Computed values

Q: What does r²SCAN give for PtAu5 [Cmmm] (-3.6% biaxial strain in the (100) plane)?
A: The longest Au bond length in the first coordination shell is 2.962 Å and the (100) out-of-plane strain is 5.409 %.

Task: estimate the r²SCAN result for rhombohedral O$_3$V$_2$ (-2% biaxial strain in the (11-20) plane) (remark: doubtful).
Answer: lowest ω$_{opt}$(Γ) (< 0 if imaginary) 140.8 1/cm

Q: What does SevenNet-0+D3(BJ) (machine-learned potential) give for rhombohedral As$_2$BaLi$_4$ [#166]?
A: The shear modulus (VRH average) is 24.04 GPa, the polycrystalline Young's modulus (Hill) is 59.80 GPa, the elastic tensor component C$_{11}$ is 88.69 GPa, the elastic tensor component C$_{12}$ is 28.19 GPa, the elastic tensor component C$_{13}$ is 15.36 GPa and the elastic tensor component C$_{33}$ is 62.79 GPa.

Q: What does MS-PBEl give for VFeF6 [R-3] (+2% biaxial strain in the (0001) plane)?
A: The average DOS within approximately ±0.2 eV of the Fermi level is 0.606 states/eV per atom, the spin polarization around the Fermi energy is -100 % and the largest single-site spin moment (m$_{max}$) is 4.074 Bohr magnetons.

Q: What does HSE06+BSE give for rhombohedral ordered Mg$_{0.5}$Cd$_{0.5}$S [#160] (+1.5% biaxial strain in the (0001) plane, other dimensions held)?
A: The n$_{BSE}$(589 nm) is 2.511.

Q: What does PET-OMat-S (machine-learned potential) give for rhombohedral BeCd$_3$S$_2$Te$_2$ [#160] (remark: without LO-TO splitting)?
A: The top zone-centre optical mode is 563 1/cm.

Q: What does vdW-DF2 give for hexagonal AuLaSi [#186]?
A: The average DOS within approximately ±0.2 eV of the Fermi level is 0.457 states/eV per atom.

Q: What does SCAN+rVV10 give for LuBrI2 [P21/m] (on the lattice of LaBrI2)?
A: The calculated bandgap is 2.42 eV.

Task: estimate the BLYP result for cubic GeMg$_2$Se$_4$ [#227].
Answer: lowest ω$_{opt}$(Γ) (< 0 if imaginary) 39.03 1/cm

Q: What does PET-OMAD-S (machine-learned potential) give for B4As3P [Cm]?
A: The enthalpy of formation is -0.10 eV/atom.

Task: estimate the PBEsol result for monoclinic CGe$_3$Si$_6$Sn$_2$ [#5] (+0.8% biaxial strain in the (001) plane).
Answer: lowest ω$_{opt}$(Γ) (< 0 if imaginary) 68.71 1/cm

Q: What does HSEsol give for L10 AuCu [P4/mmm] (+2% uniaxial strain along [110]) (remark: doubtful: it relaxed to a cell whose proportions differ from the given one's by over 8%)?
A: The calculated bandgap is 0.00 eV.

Q: What does HSEsol give for orthorhombic Al$_2$AsIn$_2$PSb$_2$ [#42]?
A: The V/N is 27.2 Å³/atom.

Q: What does LDA (VWN) give for Ni2AlGa [P4/mmm]?
A: The average DOS within approximately ±0.2 eV of the Fermi level is 0.420 states/eV per atom and the mean Fermi velocity ⟨v$_F$⟩ is 6.780 10⁵ m/s.

Task: estimate the HSE06 result for rhombohedral BaPd$_2$Zn [#166].
Answer: enthalpy of formation -0.70 eV/atom

Task: estimate the HSE06 result for YCoNi3Sn [P2/m] (remark: doubtful: a missing or small moment may come from starting with too little spin, or none).
Answer: average DOS within approximately ±0.4 eV of the Fermi level 0.466 states/eV per atom, maximum zone-centre vibrational frequency of the computational cell 320.5 1/cm and mixing energy relative to YNi$_4$Sn and YCo$_4$Sn in the Cmmm structure 185.2 meV per atom

Task: estimate the HISS result for rhombohedral Al$_2$HfO$_6$Sr [#146].
Answer: lowest ω$_{opt}$(Γ) (< 0 if imaginary) 156.8 1/cm

Q: What does PBEsol+U give for rhombohedral In$_6$O$_{12}$W [#148]?
A: The calculated bandgap is 2.04 eV.

Q: What does M06-HF give for trigonal MgS$_2$TeZn$_2$ [#156]?
A: The calculated minimum direct energy gap is 6.532 eV.

Q: What does LDA+U give for RbNa2AuO2 [Pnnm]?
A: The V/N is 17.6 Å³/atom.
Measurements on RbNa2AuO2 (Pnnm) find a volume of 18.90 Å³/atom (diffraction).

Task: estimate the r²SCAN+D3(BJ) result for rhombohedral As$_2$STe$_2$ [#166].
Answer: calculated bandgap 0.77 eV

Task: estimate the RPA@r²SCAN result for cubic SiZr [#216].
Answer: enthalpy of formation 0.50 eV/atom
When SiZr (phase not stated) is measured, the formation enthalpy is -35.4 kcal/mol (298 K).

Q: What does HSEsol give for MgCdSn2P2As2 [P1]?
A: The V/N is 25.9 Å³/atom.

Q: What does r²SCAN give for monoclinic Br$_2$Ca$_2$ClO$_2$ [#8]?
A: The density is 3.186 g/cm^3, the average nearest-neighbour interatomic distance is 2.292 Å, the lattice parameter along the a axis is 12.96 Å, the b lattice parameter is 4.310 Å, the lattice parameter c is 5.758 Å and the lattice parameter β (conventional cell) is 94.61 degrees.

Task: estimate the r²SCANh result for rhombohedral F$_6$FrOs [#166].
Answer: largest single-site spin moment (m$_{max}$) 1.708 Bohr magnetons

Q: What does PBEsol give for NaOsF6 [R-3] (remark: doubtful)?
A: The average electron effective mass is 6.18 mₑ.

Task: estimate the r²SCAN+D3(BJ) result for CdHg3O4 [Pm] (+2% biaxial strain in the (010) plane) (remark: doubtful).
Answer: lowest ω$_{opt}$(Γ) (< 0 if imaginary) 43.84 1/cm

Q: What does LDA give for rhombohedral Ag$_4$Ru [#166]?
A: The calculated bandgap is 0.00 eV.

Q: What does PBEsol give for tetragonal As$_4$BeMgSi$_2$ [#82]?
A: The enthalpy of formation is -0.20 eV/atom.

Task: estimate the r²SCAN result for monoclinic ordered Sn$_{0.125}$Ge$_{0.125}$Si$_{0.75}$ [#6].
Answer: V/N 22.0 Å³/atom

Q: What does r²SCAN give for hexagonal CrGe$_2$ [#180]?
A: The lattice parameter along the a axis is 4.640 Å, the lattice parameter c is 6.568 Å, the density is 8.025 g/cm^3 and the average nearest-neighbour interatomic distance is 2.564 Å.

Q: What does vdW-DF-cx give for tetragonal N$_3$Na [#140]?
A: The harmonic average of the effective mass of holes over crystal directions is 1.528 mₑ, the shear modulus (VRH average) is 17.89 GPa, the polycrystalline Young's modulus (Hill) is 45.13 GPa, the elastic tensor component C$_{11}$ is 68.19 GPa and the elastic tensor component C$_{12}$ is 43.95 GPa.